Calculated properties

Calculations on MoWTa₂C₄ [Amm2] with r²SCAN yield a volume of 10.9 Å³ per atom.

With EAM (force field), we obtain for NiPt₂Co [Pmmm] (biaxial ε_∥ = +3%, (100) plane) a volume of 13.1 Å³ per atom.

With GGA-PBE, we obtain for Nb₂HfPb₃O₉ [Cmmm] (+3% uniaxial deformation along [010], cell otherwise fixed) a density of states within about 0.4 eV of the Fermi level of 0.328 states/eV per atom, an energy relative to the unstrained cell of 8.773 meV/atom and a uniaxial stress, positive in tension of 6.821 GPa.

With GGA-PBEsol, we obtain for titanium dioxide(B) [C2/m] (biaxial ε_∥ = -2%, (001) plane) a calculated smallest direct gap of 3.118 eV. Experiment gives unstrained TiO2 (anatase, I41/amd) a smallest direct gap of 3.5 eV.

Calculations on ScGa₂B₃N₆ [P3m1] with HSE yield a calculated smallest direct gap of 3.683 eV.

With GGA-PBE, we obtain for delta-dinickel silicide (under uniaxial strain of +3% in the [100] direction) a density of states within about 0.4 eV of the Fermi level of 0.395 states/eV per atom.

With GGA-PBE, we obtain for TaWSe₃Te [P3m1] (biaxial ε_∥ = +1.2%, (0001) plane) a density of states within about 0.2 eV of the Fermi level of 0.475 states/eV per atom.

Calculations on Ge₄SSeTe₂ [Pm] (biaxially strained by -2.4% in the (001) plane, cell otherwise fixed) with optB88-vdW yield an energy relative to the unstrained cell of 9.207 meV/atom and a mean in-plane stress, positive in tension of -2.339 GPa.

Calculations on Hf2Nb3N5 [R-3m] (on the lattice of Hf2Zr3N5) with GGA-PBEsol yield a mean distance to the nearest neighbour of 2.255 Å and a mean distance from the Nb site to its 6 nearest neighbours of 2.275 Å.

With bond-order (force field), we obtain for Zn₃CdTe₄ [P3m1] (biaxial ε_∥ = +1.2%, (0001) plane) a volume of 29.4 Å³ per atom.

Calculations on Sr₆CN₂S [P4/mmm] with PET-OMAD-S (machine-learned potential) (remark: without LO-TO splitting) yield a top optical phonon of 487 cm⁻¹.

With PW91, we obtain for HfZr2TiN4 [Pmm2] a density of states within about 0.2 eV of the Fermi level of 0.375 states/eV per atom.

Calculations on PbSiBi₂ [P3m1] with GGA-PBEsol yield a calculated band gap of 0.00 eV.

Calculations on Ba2TiTe4 [I4/mmm] with MACE-MPA-0 (machine-learned potential) yield a bulk modulus of 36 GPa.

With optB88-vdW, we obtain for AlLuLa₂O₆ [C2/m] (-3.6% uniaxial deformation along [010], cell otherwise fixed) a mean electron mass of 0.88 electron masses.

Calculations on TiZrHfN₃ [P3m1] (biaxial ε_∥ = +1%, (0001) plane) with WC yield a density of states within about 0.2 eV of the Fermi level of 0.343 states/eV per atom.

Calculations on Hf₃P₄ [I4̄3d] with r²SCAN yield a volume of 17.0 Å³ per atom.

Calculations on Ga2Al3P3As2 [Cm] (-3% biaxial strain in the (100) plane) with DFT-LDA yield a hole mass (harmonic mean over directions) of 0.253 m_e, an energy relative to the unstrained cell of 20.82 meV/atom and a mean in-plane stress, positive in tension of -5.464 GPa.

With GGA-PBEsol, we obtain for lanthanum pentaphosphide (LaP₅) [P2₁/m] (biaxial ε_∥ = +1.5%, (001) plane) (remark: doubtful: this method may have relaxed the cell to another structure than the given one) an energy relative to the unstrained cell of 3.805 meV/atom and a mean in-plane stress, positive in tension of 2.021 GPa.

Calculations on cesium silver indium chloride double perovskite [Fm3̄m] (under uniaxial strain of -1% in the [111] direction) with GGA-PBEsol yield a lowest optical phonon at the zone centre (negative if imaginary) of 31.70 cm⁻¹.

Calculations on zinc blende SiGe [F4̄3m] (biaxial ε_∥ = +2.4%, (110) plane) with SCAN yield an energy relative to the unstrained cell of 14.68 meV/atom and a mean in-plane stress, positive in tension of 4.476 GPa.

With PBE+D3(BJ), we obtain for Cd₄Te₃Se [P4̄3m] (biaxially strained by +3% in the (111) plane, cell otherwise fixed) (remark: without LO-TO splitting) a top optical phonon of 150 cm⁻¹.

Calculations on a nanosheet of MoTiSeTe₃ (at the lattice parameters of WMoSeTe₃) with WC yield a density of states within about 0.2 eV of the Fermi level of 0.719 states/eV per atom.

With r²SCAN, we obtain for BiAuLi₂ [F4̄3m] a volume of 19.1 Å³ per atom. Measurements on BiAuLi2 (F-43m) find a volume of 18.38 Å³/atom (diffraction).